Calculated properties

[the RPA on the volume (on PBEsol's orbitals)] LiO5SiV in P2_1/m, #11: RPA atomic volume = 11.30 Å3/atom
[the RPA on the volume (on PBEsol's orbitals)] Be2MoN4Zn in Pmn2_1, #31: RPA atomic volume = 9.96 Å3/atom
[the RPA on the volume (on PBEsol's orbitals)] At6CeCs2 in I4/m, #87: RPA atomic volume = 48.99 Å3/atom
[the RPA on the volume (on PBEsol's orbitals)] CsFrSe2 in P-62m, #189: RPA atomic volume = 45.26 Å3/atom
[the RPA on the volume (on PBEsol's orbitals)] B2CNNa in Pmc2_1, #26: RPA atomic volume = 10.65 Å3/atom
[the RPA on the volume (on PBEsol's orbitals)] Li2Nb2O7Sr in I4/mmm, #139: RPA atomic volume = 11.74 Å3/atom; vs experiment: volume 11.76 Å³/atom (diffraction)
[the RPA on the volume (on PBEsol's orbitals)] thallium(I) iodide (TlI) in Fm-3m, #225: RPA atomic volume = 42.76 Å3/atom; vs experiment: TlI (Pm-3m): volume 36.99 Å³/atom (diffraction)
[the RPA on the volume (on PBEsol's orbitals)] zincblende cadmium telluride in F-43m, #216: RPA atomic volume = 34.05 Å3/atom; vs experiment: volume 34.01 Å³/atom (diffraction)